Computed values

formula & space group & case & theory & remark & result & measured \\
\hline
tetragonal BaPbZrSnO$_{6}$ & P4mm, #99 & - & DFT (PBE) & doubtful & hole conductivity effective mass (directional harmonic mean) 1.786 m_0 & - \\
LiBiO3 & R-3c & +2% biaxial strain in the (0001) plane & DFT (PBE) & - & strain energy per atom 5.401 meV per atom; half-trace of the in-plane stress tensor (compression negative) 3.595 GPa & - \\
cubic Cr$_{3}$Pb & Pm$\bar{3}$n, #223 & constrained to the Cr$_{3}$Ga lattice & LAK & - & net magnetic moment μ 0.0 μB/atom & - \\
InGaPAs & R3m & +1.5% biaxial strain in the (0001) plane & GFN1-xTB (tight binding) & without LO-TO splitting & highest Γ-point phonon frequency 315 cm^-1 & - \\
orthorhombic In$_{2}$GaAlAs$_{4}$ & Pmm2, #25 & ε$_{biax}$ = -0.8% in the (100) plane & HSE06 hybrid DFT & - & computed bandgap energy 1.2 eV & - \\
monoclinic ordered MoSe$_{0.5}$Te$_{1.5}$ & Pm, #6 & - & SCAN & - & average DOS within approximately ±0.4 eV of the Fermi level 0.289 states/eV per atom & - \\
zinc-blende cadmium sulphide & F$\bar{4}$3m, #216 & -1% uniaxial deformation along [111] & Stillinger-Weber (force field) & - & average volume per atom 25 Å3/atom & unstrained CdS (F-43m): volume = 24.81 Å³/atom (diffraction) \\
cubic calcium metasilicate & Pm$\bar{3}$m, #221 & constrained to the PbSiO$_{3}$ lattice & PBE0@PBE & - & computed smallest valence-to-conduction band gap at the same k-point 5.323 eV & - \\